Calculated properties

monoclinic HgZn$_{4}$Si$_{5}$As$_{10}$ (C2, monoclinic) was studied in r2SCANh, where its mean atomic volume equals 21.9 Å3/atom.
hexagonal Rb$_{2}$KAg$_{9}$Au$_{6}$ (P6/mmm, hexagonal) was studied in DFT (r2SCAN), where its mean atomic volume equals 22.2 Å3/atom.
orthorhombic LaSc$_{2}$O$_{4}$ (Cmcm, orthorhombic) was studied in DFT (r2SCAN), where its mean atomic volume equals 12.7 Å3/atom.
Ta3V3C (Fd-3m) was studied in DFT (r2SCAN), where its mean atomic volume equals 14.2 Å3/atom.
Within r2SCAN+U, orthorhombic Fe$_{3}$Ge$_{2}$O$_{8}$ (Cmce, orthorhombic) is found to have a mean atomic volume of 10.9 Å3/atom. Experiment gives Fe3Ge2O8 (P21/c) a volume of 11.06 Å³/atom (diffraction).
SrFe2Si2 (I4/mmm) was studied in DFT (r2SCAN), where its mean atomic volume equals 17.8 Å3/atom.
trigonal Cu$_{2}$FeAlO$_{4}$ (P$\bar{3}$m1, trigonal) was studied in r2SCAN+U, where its mean atomic volume equals 10.7 Å3/atom.
Within r2SCAN+rVV10, TlSbAsO6 (P312) is found to have a mean atomic volume of 13.0 Å3/atom.
CsPdTe (Pnma) was studied in DFT (PBEsol), where its mean atomic volume equals 35.1 Å3/atom.
B1 CaPo was studied in DFT (PBEsol), where its mean atomic volume equals 33.6 Å3/atom.
Within DFT (r2SCAN), cubic LiAl$_{5}$S$_{8}$ (F$\bar{4}$3m, cubic) is found to have a mean atomic volume of 17.9 Å3/atom.
monoclinic TiGeO$_{4}$ (P2$_{1}$/c, monoclinic) was studied in DFT (r2SCAN), where its mean atomic volume equals 9.9 Å3/atom.